First-principles data

formula; space group; system; theory; remark; result; experiment
SnCuPd2; P4/mmm, tetragonal; -; r2SCAN; -; "shear modulus 49 GPa; Young's modulus 134 GPa"; -
spinel nickel orthogermanate; -; start: r²SCAN; DFT (r2SCAN); -; band gap of the r2SCAN run from which G0W0 starts 2.37 eV; -
BiSnAsS; R3m, rhombohedral; -; HSE06; without spin-orbit coupling; calculated band gap 0.19 eV; -
Sn5BaS6; Pmn21, orthorhombic; -; r2SCAN+rVV10; -; bulk modulus 34 GPa; -
In2GeAs; P-4m2, tetragonal; -; r2SCAN, from the Fermi surface; -; mean plasma frequency 3.85 eV; -
IrLi2H3; Immm, orthorhombic; -; PBEsol; -; magnetic moment 0.00 μB/atom; -
VRb2CsTe4; Pnma, orthorhombic; temperature: 300, mass of: Rb, mass: 132.9; Boltzmann equation in r2SCAN+rVV10, with Rb's mass set to 132.9; -; "mean lattice thermal conductivity at 300 K by the Boltzmann equation in r2SCAN, with one element's mass changed 0.26 W/(m K); lattice thermal conductivity in its best direction at 300 K by the Boltzmann equation in r2SCAN, with one element's mass changed 0.27 W/(m K); lattice thermal conductivity in its worst direction at 300 K by the Boltzmann equation in r2SCAN, with one element's mass changed 0.25 W/(m K); ratio of the best direction's lattice thermal conductivity to the worst's at 300 K by the Boltzmann equation in r2SCAN, with one element's mass changed 1.07; mean lattice thermal conductivity with one isotope of each element at 300 K by the Boltzmann equation in r2SCAN, with one element's mass changed 0.26 W/(m K); mean width of the phonons, as a share of their frequency, at 300 K by the Boltzmann equation in r2SCAN, with one element's mass changed 5.00 %"; -
SrO2 (strontium dioxide); Pa-3, cubic; -; r2SCAN; -; formation energy -1.99 eV/atom; SrO2 (I4/mmm): formation enthalpy = -633.6 kJ/mol (298 K, Kubaschewski thermochemical tables)
AlGaAs2; P3m1, trigonal; carriers: electrons, level: amset-hse06, length: 16, thickness: 5, oxide: 1, gates: 2, supply: 0.7, off: -8; HSE06; -; "subthreshold swing of the n-type transistor 66 mV per decade; drain-induced barrier lowering of the n-type transistor 40 mV/V; mobility of electrons along the channel 2730 cm²/(V s); rate at which polar phonons scatter the channel's electrons 6.1 per ps"; -
AlFe3Y2; R-3m, rhombohedral; -; r2SCAN; -; magnetic moment 0.00 μB/atom; -
InNi2Ca5; I4/mcm, tetragonal; -; r2SCAN; -; "ratio of the second-greatest to the greatest of the three principal plasma energies 1; share of sunlight that a flat surface absorbs 39 %; transmittance of daylight through a film 10 nm thick 35 %; plasmonic quality −ε1/ε2 at 633 nm 0.53; reflectance at 633 nm 60 %; contrast of the reflectance between polarisations at 633 nm 2 points"; -
NH8In8PI10; Pm, monoclinic; -; a fit to the RPA's screening (on r2SCAN's bands); -; inverse range of the screening 1.11 Å⁻¹; -